With GGA-PBEsol, we obtain for NiRu (space group R-3m, No. 166) a resistivity times mean free path, ρλ (in the basal plane) of 4.476 10⁻¹⁶ Ω m² and a resistivity times mean free path, ρλ (along c) of 4.888 10⁻¹⁶ Ω m².
With DFT-LDA, we obtain for rock-salt TiN (space group Fm-3m) a volume of 9.1 Å³ per atom. Experiment gives it a volume of 9.49 Å³/atom (diffraction).
With GGA-PBEsol, we obtain for YLuV2O8 (space group I-4m2) a birefringence (extraordinary less ordinary index) of 0.203.
With r2SCAN meta-GGA, we obtain for Ga2CS (space group P63/mmc) a formation energy of 0.23 eV per atom.
With DFT-LDA, we obtain for cubic Laves phase HfNi2 a Poisson's ratio (Hill average) of 0.305, a longitudinal speed of sound in a polycrystal of 5.201 km/s, a transverse speed of sound in a polycrystal of 2.754 km/s and an elastic Debye temperature of 391.0 K.
With GGA-PBEsol, we obtain for Heusler AlAu2Sc a density of states within about 0.2 eV of the Fermi level of 0.446 states/eV per atom, a mean Fermi velocity of 7.033 10⁵ m/s, a shear modulus (Hill average) of 25.67 GPa, a Young's modulus (Hill average) of 72.30 GPa, an elastic constant C11 of 151.2 GPa and an elastic constant C12 of 121.7 GPa.
With r2SCAN meta-GGA, we obtain for LaPt5 (space group P6/mmm, No. 191) a density of states within about 0.2 eV of the Fermi level of 0.689 states/eV per atom.
With GGA-PBEsol, we obtain for galena (PbS) (space group Fm-3m) (+3% biaxial strain in the (001) plane) (remark: without LO-TO splitting) a highest zone-center phonon of 75 cm⁻¹. In the lab, unstrained PbS (Fm-3m) shows a highest zone-centre phonon of 65.04 cm⁻¹ (300 K, zone-centre TO phonon).